First-principles data

calcium metavanadate (CaV2O6) in C2/m, tungsten substituting for vanadium, 1 in 6 by DFT (PBEsol) => total spin magnetic moment of the cell 1 μB, largest local magnetic moment (spin contribution) 0.197 μB
MgNbGa2 in P4/mmm, neutral missing niobium atom, 32-atom cell by HISS => DOS near E_F (about ±0.4 eV) 0.255 states/eV per atom
Co5Rh2Ni in Cm by DFT (r2SCAN) => V/N 12 Å³/atom
MnFe4PdNi4 in P4mm by optB88-vdW => DOS near E_F (about ±0.4 eV) 0.940 states/eV per atom, spin polarisation of the electronic states near the Fermi level -24.66 %, largest local magnetic moment (spin contribution) 2.908 μB
MnFe3Ni in R3m by PET-OMat-S (machine-learned potential) => elastic stiffness constant C44 78.07 GPa, ν (Hill average) 0.188, polycrystalline P-wave velocity 5.058 km/s, polycrystalline shear wave velocity 3.136 km/s, elastic-constant Debye temperature T_D 468.4 K
MgNbPd6 in P4/mmm, Sc substituting for Nb, 1 in 4 by SG4 => DOS near E_F (about ±0.4 eV) 0.667 states/eV per atom
Ti3TaIn2C2(11-20) surface in P3m1, 6.2 Å film by DFT (PBEsol) => computed band-gap energy 0.0 eV
SrAg2GaSn(0 1 0) surface in Imm2, 4.5 Å film by DFT (PBEsol) => WF 3.6 eV
ordered MoSSe0.75Te0.25 in Cm, neutral tellurium-on-molybdenum antisite defect (site 1 of 4), 24-atom cell, from the pure elements by HSE06+D3(BJ) (remark: doubtful: it includes the strain energy of another functional's geometry) => formation enthalpy 5.7 eV
zirconium tungstate (ZrW2O8) in C2/m by hybrid DFT (HSE06) => computed band-gap energy 4.4 eV [experiment: ZrW2O8 (P213): band gap = 4.0 eV]
Ir3Rh5(1 1 0) surface in P4/mmm, 9.5 Å film by DFT (PBEsol) => specific surface energy 3.0 J m⁻²
Li2PdI6 in P-31m, sheet, 1 layer by PET-OMAD-S+D3(BJ) (machine-learned potential) => cleavage energy 0.4 J m⁻²
vacancy-ordered double perovskite rubidium hexabromopalladate(IV) in Fm-3m, (1 1 0) slab, 14.6 Å film by DFT-LDA => CBM depth below vacuum 5.9 eV
Ag6SiSO8 in I41/amd, manganese substituting for silver (4-fold site), 1 in 12 by DFT (r2SCAN) (remark: doubtful: the moment doesn't fit the electron count, so bands are partly filled on this k-mesh) => computed electronic gap between occupied and empty levels 0.000 eV
KLiS(11-20) surface in P63/mmc, 10.4 Å film by hybrid DFT (HSE06) => mean nearest-neighbour distance 2.564 Å, geometric slab thickness excluding atomic radii 8.657 Å, shortest interatomic contact 2.205 Å
Hf2TaIr(1 1 0) surface in P4/mmm, 4.6 Å film by DFT (PBEsol) => specific surface energy 2.0 J m⁻²
cesium tetrahydridoborate (CsBH4) in F-43m, (1 1 0) slab, 12.8 Å film by rev-vdW-DF2 => specific surface energy 0.2 J m⁻²
BaPd2Al5(0 1 0) surface in Immm, 14.6 Å film by DFT (PBEsol) => computed band-gap energy 0.0 eV
Ce6CoSn2 in P-62m by optB88-vdW (remark: doubtful: it includes the strain energy of another functional's geometry) => heat of formation -0.3 eV/atom
Hf2TiVN4 in R-3m by SevenNet-l3i5 (machine-learned potential) => elastic stiffness constant C44 121.8 GPa, ν (Hill average) 0.321, polycrystalline P-wave velocity 6.215 km/s, polycrystalline shear wave velocity 3.189 km/s, elastic-constant Debye temperature T_D 486.8 K
WPt4(1 1 0) surface in I4/m, 4.4 Å film by optB86b-vdW (remark: doubtful: it includes the strain energy of another functional's geometry) => specific surface energy 2.6 J m⁻²
ordered CdSe0.75Te0.25 in R3m, bromine substituting for selenium (site 3 of 3), 1 in 12 by DFT (r2SCAN) => substitutional energy 0.7 eV
La2CoPtGe4 in Amm2, (110) surface, 4.6 Å film by DFT (r2SCAN) => WF 3.6 eV
Ba3CuIn in C2/m, neutral missing copper atom, 30-atom cell, from the pure elements by DFT (r2SCAN) => formation enthalpy 0.2 eV
CaSc2SiN4 in Cmcm by HISS => computed largest energy gap near the Fermi level 2.802 eV, computed electronic gap between occupied and empty levels 2.802 eV
ordered ScSe0.5S0.5 in P63/mmc by SOGGA => DOS near E_F (about ±0.4 eV) 0.396 states/eV per atom
TaVW4 in P4/mmm, (110) surface, 8.9 Å film by r²SCAN+SOC => computed band-gap energy 0.0 eV
Li2TeI6 in R-3, two-dimensional (2D) nanosheet, 2 layers by HSE06+D3 => computed direct band gap 2.806 eV, hole effective mass (harmonic mean over directions) 1.328 m_0
NbS2Br2, Te substituting for Br in a sheet, 1 in 12 by r²SCAN+D3(BJ)-ATM (remark: doubtful) => ionization energy 5.8 eV
ordered Ta0.5Nb0.5W2Mo in P-4m2, neutral missing tantalum atom, 32-atom cell, from the pure elements by hybrid DFT (HSE06) (remark: doubtful: it includes the strain energy of another functional's geometry) => formation enthalpy 5.2 eV
Ta3MoAs3P in Cm by PET-MAD-S 1.6 (machine-learned potential) => V/N 17 Å³/atom
PdNiSn4(1 0 1) surface in P4/mmm, 7.3 Å film by HISS => DOS near E_F (about ±0.2 eV) 0.359 states/eV per atom